Calculated properties

According to DFT-r2SCAN, PtBa3O4 in I4/mmm, No. 139 (+1% biaxial strain in the (001) plane, other dimensions held) has a lowest optical phonon at the zone centre (negative if imaginary) of 32.68 cm⁻¹, a mean electronic relative permittivity of 4.984, a long-wavelength refractive index (mean over directions) of 2.232 and a birefringence (extraordinary less ordinary index) of -0.209.
At the DFT-r2SCAN level, Ba2ZnH6 in P-3m1 (+2.4% biaxial strain in the (0001) plane, other dimensions held) shows a calculated smallest direct gap of 1.970 eV.
According to AM05, CuPt in Pmma, No. 51 has a calculated band gap of 0.00 eV.
According to SCAN, Mg2Cd2STe3 in P3m1, No. 156 has a calculated smallest direct gap of 1.518 eV.
According to DFT-r2SCAN, Al2AuNb in P4/mmm, No. 123 has a calculated band gap of 0.00 eV.
According to PET-OMat-S (machine-learned potential), LaSiAl in P6_3/mmc, No. 194 has a formation energy of -0.66 eV per atom.
According to HSEsol, infinite-layer CuSrO2 (remark: without LO-TO splitting) has a highest zone-center phonon frequency of 537 cm⁻¹. As measured, CuSrO2 (Cmcm) has a highest zone-centre phonon of 580 cm⁻¹ (single crystal, polarized far-infrared reflectivity fit).
At the DFT (LDA) level, BeK2Rb2As2 in R-3m, No. 166 shows a formation energy of -0.42 eV per atom.
At the GW (G0W0@r²SCAN) level, ordered Cd0.25Zn0.75Te in R3m, No. 160 shows a calculated smallest direct gap of 2.031 eV.
At the PET-OMat-S (machine-learned potential) level, Al2GaB2N5 in R3m, No. 160 (-2.25% biaxial strain in the (0001) plane) shows a volume of 8.7 Å³ per atom.
At the PET-OMat-S (machine-learned potential) level, GaIn4AsSb4 in Imm2, No. 44 (remark: without LO-TO splitting) shows a highest zone-center phonon frequency of 196 cm⁻¹.
According to DFT-HSE06, GdScO3 in Pnma (+3% uniaxial strain along [100]) has a calculated band gap of 5.96 eV.
According to vdW-DF2, PdMoV2 in P4/mmm, No. 123 has a calculated band gap of 0.00 eV.
At the DFT-HSE06 level, NiAs-type MgS shows a calculated band gap of 4.45 eV.
According to DFT-HSE06, Sn2Cu2Mg in C2/m, No. 12 has a calculated band gap of 0.00 eV.
According to DFT-HSE06, AgTi5 in Cmmm, No. 65 (remark: doubtful: it includes the strain energy of another functional's geometry) has a formation energy of 0.11 eV per atom.